First-principles data

| compound | space group | system | measured | theory | remark | result |
|---|---|---|---|---|---|---|
| cubic YRuIn<sub>3</sub> | Pm-3m | Ru-site Pt (Pt<sub>Ru</sub>), 1 of 6 replaced | - | r²SCAN | - | cell parameter a 6.842 angstrom; mean dopant-site bond length (CN = 8) 2.881 angstrom; relative change in mean atomic volume 0.424 % |
| tetragonal Mg<sub>2</sub>Sc<sub>3</sub>Cu | P4/mmm | (110) surface plane, 9.2 Å thick layer | - | OFR2 | - | density of states N(E) averaged over approximately E<sub>F</sub> ± 0.2 eV 1.141 states/eV per atom |
| monoclinic Ba<sub>2</sub>CaYTe<sub>4</sub> | P2/m | Y-site La (La<sub>Y</sub>), 1 of 4 replaced | - | PBEsol | - | density of states N(E) averaged over approximately E<sub>F</sub> ± 0.4 eV 0.312 states/eV per atom |
| SnPt3S5Te3 | P1 | P substituting for Te (site 3 of 3), 1 in 6 | - | HSE06+D3(BJ) | doubtful: it includes the strain energy of another functional's geometry | substitution energy E<sub>sub</sub> 0.76 eV |
| tetragonal Al<sub>2</sub>PAs | I-42d | - | - | PBEsol | without LO-TO splitting | highest Γ-point phonon frequency 423 1/cm |
| monoclinic Ni<sub>5</sub>Al<sub>2</sub>Ge | C2/m | - | - | HLE17 | doubtful: the average over energy may be far from the value at the Fermi level itself, and can even change the other way | density of states N(E) averaged over approximately E<sub>F</sub> ± 0.4 eV 0.497 states/eV per atom |
| MgGeN2 | I-42d | - | MgGeN2 (Pna21): band gap 4.28 eV (film, optical transmittance) | rev-vdW-DF2 | - | computed VBM–CBM gap 2.73 eV |
| monoclinic Hf<sub>2</sub>Ti<sub>2</sub>P<sub>5</sub> | C2/m | - | - | MS-B86bl | - | formation energy -0.96 eV per atom |
| triclinic Pt<sub>7</sub>Cu<sub>4</sub> | P-1 | (010) surface plane, 4.6 Å thick layer | - | r2SCAN+SOC | - | density of states N(E) averaged over approximately E<sub>F</sub> ± 0.2 eV 1.173 states/eV per atom |
| β-Ge3N4 | P63/m | Ta substituting for Ge, 1 in 12 | - | r²SCAN | doubtful | largest local spin magnetic moment μ<sub>spin</sub> 0.330 μB |
| CaNi2Cu4 | I4/mmm | (101) surface, 11.3 Å film | - | HISS | doubtful: it includes the strain energy of another functional's geometry | specific surface energy 1.44 J m⁻² |
| triclinic Pb<sub>4</sub>Sn<sub>3</sub>Te<sub>7</sub> | P-1 | neutral Sn monovacancy (V<sub>Sn</sub>) (site 1 of 2), 28-atom cell, μ<sub>i</sub> = μ<sub>i</sub>(pure element) | - | PBEsol | - | formation energy 1.23 eV |
| Zr2N2Te | P-3m1 | - | - | LDA | - | density of states N(E) averaged over approximately E<sub>F</sub> ± 0.4 eV 0.133 states/eV per atom |
| Bi2Sb2Se3Te3 | C2/m | neutral F interstitial, 30-atom cell, from the pure elements | - | HSE06+D3(BJ) | doubtful: it includes the strain energy of another functional's geometry | formation energy -1.93 eV |
| orthorhombic SnSi<sub>5</sub>CGe<sub>5</sub> | Pmm2 | neutral Si monovacancy (V<sub>Si</sub>) (site 2 of 5), supercell size: 48 atoms | - | r²SCAN | - | average displacement of first-nearest-neighbor atoms away from the defect site -0.230 angstrom; largest host-atom relaxation distance 0.381 angstrom |
| hexagonal YZrB<sub>4</sub> | P6/mmm | (11-20) surface plane, 4.8 Å thick layer | - | HSE06 | - | vacuum work function 3.58 eV |